DFT results

Pb5SSe4 (Immm, orthorhombic) / DFT-PBE / V/N: 29.3 Å³ per atom
white tin (tin), (100) facet, thickness t = 11.9 Å / DFT (LDA) (remark: doubtful: it includes the strain energy of another functional's geometry) / E_surf: 0.53 J m⁻²; vs observed: Sn (I41/amd): mean surface energy 0.685 J/m² (solid-vapour, at the melting point)
PtNiGe2 (Pmn2_1, orthorhombic), (100) facet, thickness t = 5.4 Å / MACE-MPA-0 (machine-learned potential) / E_surf: 1.17 J m⁻²
TaWMoAsP2 (Cm, monoclinic) / RPBE (remark: doubtful: it includes the strain energy of another functional's geometry) / mixing enthalpy with respect to Amm2 TaWMoP3 and Amm2 TaWMoAs3: 19.37 meV/atom
cobalt, slab model of the (111) surface, ~10 Å thick, outermost Co replaced by Cu / DFT (LDA) / magnetization M: 0.96 μB/atom
Si2GeO6 (C2, monoclinic), B_Si, sublattice concentration 1/8 / DFT-PBE / computed maximum gap around the Fermi energy: 4.187 eV / computed E_LUMO − E_HOMO: 0.114 eV
Cu2ZnGeTe4 (I-4), Li substituting for Zn, 1 in 5 / rev-vdW-DF2 (remark: doubtful) / ΔE_sub: -0.50 eV
Sn2S3Te (P3m1, trigonal), Te_Sn^{0} (next to 6 S), calculated in a cell of 24 atoms / DFT (LDA) / density of states N(E) averaged over approximately EF ± 0.4 eV: 0.249 states/eV per atom
InAl2P3 (Imm2, orthorhombic), V_P^{0} (next to 3 Al and 1 In), calculated in a cell of 30 atoms / DFT-PBEsol (remark: doubtful: the moment doesn't fit the electron count, so bands are partly filled on this k-mesh) / computed maximum gap around the Fermi energy: 0.729 eV / computed E_LUMO − E_HOMO: 0.000 eV
AlInGa2Zn2O8 (Pm, monoclinic) / DFT (LDA) / mixing enthalpy with respect to R3m InGaZnO4 and R3m AlGaZnO4: -6.678 meV/atom
tetragonal zircon bismuth vanadate (I4_1/amd, tetragonal), (110) facet, thickness t = 5.2 Å / DFT-HSE06 / EA: 4.17 eV
Na3In2CoO6 (C2/m), (010) surface, 9.4 Å film / PET-MAD-S 1.6 (machine-learned potential) / E_surf: 1.51 J m⁻²
ZrScHg6 (P-6m2) / DFT-PBEsol / V/N: 20.6 Å³ per atom
InGaAlAs3 (P3m1) / DFT-PBE (remark: without LO-TO splitting) / maximum zone-center phonon frequency (no LO-TO splitting): 346 cm⁻¹
tin dioxide (R32, rhombohedral) / DFT-PBE / crystal density: 3.113 g/cc / average nearest-neighbor distance ⟨dNN⟩: 1.954 angstrom / lattice constant a: 9.489 angstrom / cell length c: 9.279 angstrom / average distance from Sn to its 4 nearest neighbors: 1.957 angstrom; vs observed: SnO2 (P42/mnm): density 7 g/cm³ (288 to 298 K)
MgSnZn4O6 (Cm) / DFT-PBE / crystal density: 5.220 g/cc / average nearest-neighbor distance ⟨dNN⟩: 2.005 angstrom / lattice constant a: 12.29 angstrom / unit cell dimension b: 3.362 angstrom / cell length c: 8.114 angstrom / lattice angle β of the conventional cell: 108.2 degrees
cubic SrF2 (Fm-3m), (111) surface, 16.6 Å film / rSCAN (remark: doubtful: it includes the strain energy of another functional's geometry) / E_surf: 0.44 J m⁻²; vs observed: surface energy 0.356 J/m² (single crystal, (111) face, cleavage)
L10 CoPt / DFT-PBE / magnetization M: 1.11 μB/atom; vs observed: net moment 1.2 μB/atom
ZrTiTe3Se, nanosheet / HSE03 (remark: doubtful: the k-points may have missed a band edge, or a crossing of bands) / EA: 4.85 eV
Tl2CO (P3m1), (11-20) surface, 3.8 Å film / DFT-PBE / ionization energy: 5.16 eV
RbCuTiP2 (P-4m2, tetragonal) / MACE-MPA-0 (machine-learned potential) / V/N: 25.9 Å³ per atom
Sc4In2Al3GaN10 (Cm, monoclinic) / DFT-PBEsol / crystal density: 5.576 g/cc / average nearest-neighbor distance ⟨dNN⟩: 2.150 angstrom / lattice constant a: 25.27 angstrom / unit cell dimension b: 3.091 angstrom / cell length c: 5.352 angstrom / lattice angle β of the conventional cell: 94.06 degrees
calcite-type gallium borate, Si_B, sublattice concentration 1/8 / DFT-r2SCAN / ΔE_sub: 3.26 eV
CoNi2Si6 (Immm), (100) surface, 3.8 Å film / DFT-PBE (remark: doubtful) / density of states N(E) averaged over approximately EF ± 0.2 eV: 0.343 states/eV per atom
LiPN2 (I-42d), (110) surface, 9.7 Å film / HSE06@PBE / computed smallest direct gap: 4.579 eV
WCr2P3 (P-6m2, hexagonal), (11-20) facet, thickness t = 4.7 Å / DFT-PBE (remark: doubtful) / density of states N(E) averaged over approximately EF ± 0.2 eV: 0.552 states/eV per atom
SnSiO4 (C2221), (110) surface, 15.3 Å film / DFT-PBEsol / EA: 5.77 eV
Sn4Pt4S8Te7Se (P3m1) / DFT (LDA) (remark: doubtful: it includes the strain energy of another functional's geometry) / E_form: -0.32 eV per atom
BiSbSe3 (C2/m, monoclinic), nanosheet, N = 2 layers / DFT-HSE06 / computed smallest direct gap: 0.926 eV
Sr2ZrRuO6 (I4/m, tetragonal) / revPBE / E_form: -2.49 eV per atom
Zn3Si2GeCl18, sheet / MACE-MPA-0 (machine-learned potential) (remark: doubtful: the cell and its end members may not have kept one structure) / E_mix (reference: ZnGeCl6 and ZnSiCl6 sheets of the same type): -0.965 meV/atom
Sn2GeSiO8 (C2, monoclinic) / DFT-PBEsol (remark: doubtful: it includes the strain energy of another functional's geometry) / mixing enthalpy with respect to C2 Ge3SiO8 and C2 Sn3SiO8: -3.751 meV/atom